- ZnLi2GeS2Se2 (space group C2): PET-OMAD-S (machine-learned potential) (remark: without LO-TO splitting) maximum zone-center phonon frequency (no LO-TO splitting) 403 cm-1
- Mg2Pb3S3Se2 (space group R-3m), +2% biaxial strain in the (10-10) plane: HISS (remark: without LO-TO splitting) maximum zone-center phonon frequency (no LO-TO splitting) 312 cm-1
- D019 Fe3Sn (space group P63/mmc), +0.5% uniaxial strain along [1-100]: PET-OMat-S (machine-learned potential) (remark: without LO-TO splitting) maximum zone-center phonon frequency (no LO-TO splitting) 266 cm-1
- ScInO2 (space group R-3m): MACE-MPA-0 (machine-learned potential) (remark: without LO-TO splitting) maximum zone-center phonon frequency (no LO-TO splitting) 488 cm-1
- RhV (space group Cmmm), +0.8% axial strain in the [001] direction: DFT-PBEsol (remark: without LO-TO splitting) maximum zone-center phonon frequency (no LO-TO splitting) 311 cm-1
- tetragonal scheelite bismuth orthovanadate, +2% axial strain in the [001] direction: r²SCAN+D3(BJ) (remark: without LO-TO splitting) maximum zone-center phonon frequency (no LO-TO splitting) 829 cm-1; vs measured: unstrained BiVO4 (monoclinic scheelite (clinobisvanite), C2/c): highest zone-centre phonon = 826 cm⁻¹ (powder, Raman spectroscopy)
- WNi2 (space group P6/mmm): HISS (remark: without LO-TO splitting) maximum zone-center phonon frequency (no LO-TO splitting) 334 cm-1
- rhombohedral antimony (space group R-3m), under biaxial strain of -3% in the (10-10) plane: DFT-PBEsol (remark: without LO-TO splitting) maximum zone-center phonon frequency (no LO-TO splitting) 132 cm-1; vs measured: unstrained Sb (rhombohedral beta-phase (grey arsenic type), R-3m): highest zone-centre phonon = 149.2 cm⁻¹ (Raman spectroscopy)
- NiCoIr2 (space group I-4m2): DFT-PBEsol (remark: without LO-TO splitting) maximum zone-center phonon frequency (no LO-TO splitting) 257 cm-1
- Zn2CaBaSi2 (space group P-3m1): DFT-PBEsol (remark: without LO-TO splitting) maximum zone-center phonon frequency (no LO-TO splitting) 296 cm-1
- MgYAg2 (space group Fm-3m): PET-OMAD-S (machine-learned potential) (remark: without LO-TO splitting) maximum zone-center phonon frequency (no LO-TO splitting) 210 cm-1
- Zn2HgCdMg2Te6 (space group P2): PET-OMat-S (machine-learned potential) (remark: without LO-TO splitting) maximum zone-center phonon frequency (no LO-TO splitting) 254 cm-1
- Ca2SrBaSi2 (space group Pmn21): DFT-r2SCAN (remark: without LO-TO splitting) maximum zone-center phonon frequency (no LO-TO splitting) 240 cm-1
- AlPS3Se (space group P1), under biaxial strain of -0.8% in the (001) plane: DFT-r2SCAN (remark: without LO-TO splitting) maximum zone-center phonon frequency (no LO-TO splitting) 539 cm-1
- TaMo7 (space group P4/mmm): DFT-HSE06 (remark: without LO-TO splitting) maximum zone-center phonon frequency (no LO-TO splitting) 267 cm-1
- Cu3AgPt (space group R3m), in the unit cell of NiAgCu3: MACE-MPA-0 (machine-learned potential) (remark: without LO-TO splitting) maximum zone-center phonon frequency (no LO-TO splitting) 272 cm-1
- NaInSeTe (space group I212121): DFT-PBEsol (remark: without LO-TO splitting) maximum zone-center phonon frequency (no LO-TO splitting) 206 cm-1
- Ca3ZnO4 (space group Cmmm): MACE-MPA-0 (machine-learned potential) (remark: without LO-TO splitting) maximum zone-center phonon frequency (no LO-TO splitting) 491 cm-1
- BiBa (space group P-6m2): DFT-PBEsol (remark: without LO-TO splitting) maximum zone-center phonon frequency (no LO-TO splitting) 100 cm-1
- GaIn2NAs2 (space group I-4m2): DFT-r2SCAN (remark: without LO-TO splitting) maximum zone-center phonon frequency (no LO-TO splitting) 418 cm-1
- In3AuBa2 (space group Cm), pressurized to 8 GPa: PET-OMat-S (machine-learned potential) (remark: without LO-TO splitting) maximum zone-center phonon frequency (no LO-TO splitting) 163 cm-1
- TiHf3P4 (space group P3m1): DFT-HSE06 (remark: without LO-TO splitting) maximum zone-center phonon frequency (no LO-TO splitting) 402 cm-1
- Sc3Sn (space group P63/mmc): SevenNet-l3i5 (machine-learned potential) (remark: without LO-TO splitting) maximum zone-center phonon frequency (no LO-TO splitting) 209 cm-1
- BiCuK2 (space group Cmcm): DFT-PBEsol (remark: without LO-TO splitting) maximum zone-center phonon frequency (no LO-TO splitting) 220 cm-1